{"compound": "SeBr3", "space_group": "Cm, #8", "method": "r2SCAN+D3(BJ)", "formation energy [eV/atom]": -0.33}
{"compound": "TiMoSe4", "space_group": "Cmm2", "method": "r2SCAN+rVV10", "formation energy [eV/atom]": -0.88}
{"compound": "MgNi2Al", "space_group": "P4/mmm, #123", "method": "SCAN", "formation energy [eV/atom]": -0.51}
{"compound": "Co2FeSi", "space_group": "Pm-3m, #221", "method": "BEEF-vdW", "formation energy [eV/atom]": -0.30, "lab value": "Co2FeSi (Fm-3m): formation enthalpy = -154 kJ/mol (powder, 298 K, high-temperature direct synthesis calorimetry)"}
{"compound": "BaAuSn", "space_group": "P-6m2, #187", "method": "r2SCAN meta-GGA", "remark": "doubtful: it includes the strain energy of another functional's geometry", "formation energy [eV/atom]": -0.76}
{"compound": "Au2GeSe3", "space_group": "Imm2, #44", "method": "DFT (PBEsol)", "formation energy [eV/atom]": -0.02}
{"compound": "WIrNi2Ge2", "space_group": "P4mm, #99", "method": "PET-OMat-S (machine-learned potential)", "formation energy [eV/atom]": 0.00}
{"compound": "Fe6RuGe", "space_group": "P4/mmm, #123", "method": "r2SCAN meta-GGA", "remark": "doubtful: it includes the strain energy of another functional's geometry", "formation energy [eV/atom]": 0.03}
{"compound": "Mn3Fe2IrSi6", "space_group": "C2/m", "method": "SevenNet-0 (machine-learned potential)", "formation energy [eV/atom]": -0.42}
{"compound": "Na2Li2RhO4", "space_group": "C2/m, #12", "method": "DFT (PBEsol)", "formation energy [eV/atom]": -1.45}
{"compound": "Zn3SbI3", "space_group": "Pm, #6", "method": "r2SCAN meta-GGA", "formation energy [eV/atom]": -0.57}
{"compound": "PbZnTe2", "space_group": "P3m1", "method": "HSE06 hybrid DFT", "formation energy [eV/atom]": -0.41}
{"compound": "Co2Pt2Ni3", "space_group": "Cm, #8", "method": "r2SCAN+rVV10", "remark": "doubtful: it includes the strain energy of another functional's geometry", "formation energy [eV/atom]": -0.09}
{"compound": "NaAu3GeTe4", "space_group": "P-43m, #215", "method": "HSE06 hybrid DFT", "remark": "doubtful: it includes the strain energy of another functional's geometry", "formation energy [eV/atom]": -0.04}
{"compound": "Li2SiTe3", "space_group": "Imm2, #44", "method": "DFT-LDA", "remark": "doubtful: it includes the strain energy of another functional's geometry", "formation energy [eV/atom]": -0.48}
{"compound": "CaScAg2Ge2", "space_group": "P-3m1, #164", "method": "r2SCAN meta-GGA", "formation energy [eV/atom]": -0.50}
{"compound": "Sn2GeSi5", "space_group": "Ima2, #46", "method": "HSE06 hybrid DFT", "formation energy [eV/atom]": 0.13}
{"compound": "Cd4SnSe5", "space_group": "I-4, #82", "method": "DFT (PBEsol)", "formation energy [eV/atom]": -0.45}
{"compound": "Cu2CrSe4", "space_group": "Ama2", "method": "r2SCAN+rVV10", "remark": "doubtful: it includes the strain energy of another functional's geometry", "formation energy [eV/atom]": -0.18}
{"compound": "Sn5S2Se4Te4", "space_group": "P3m1, #156", "method": "rev-vdW-DF2", "formation energy [eV/atom]": -0.24}
{"compound": "FrK2AgAu2P2", "space_group": "C2/m, #12", "method": "r2SCAN meta-GGA", "formation energy [eV/atom]": -0.54}
{"compound": "Li2HfSSe2", "space_group": "C2/m", "method": "DFT-LDA", "remark": "doubtful: it includes the strain energy of another functional's geometry", "formation energy [eV/atom]": -1.41}
{"compound": "Mo4Zr", "space_group": "I4/m", "method": "PET-OMat-S (machine-learned potential)", "formation energy [eV/atom]": -0.02}
{"compound": "MoFe2Ge", "space_group": "Ama2, #40", "method": "PET-OMat-S (machine-learned potential)", "formation energy [eV/atom]": 0.02}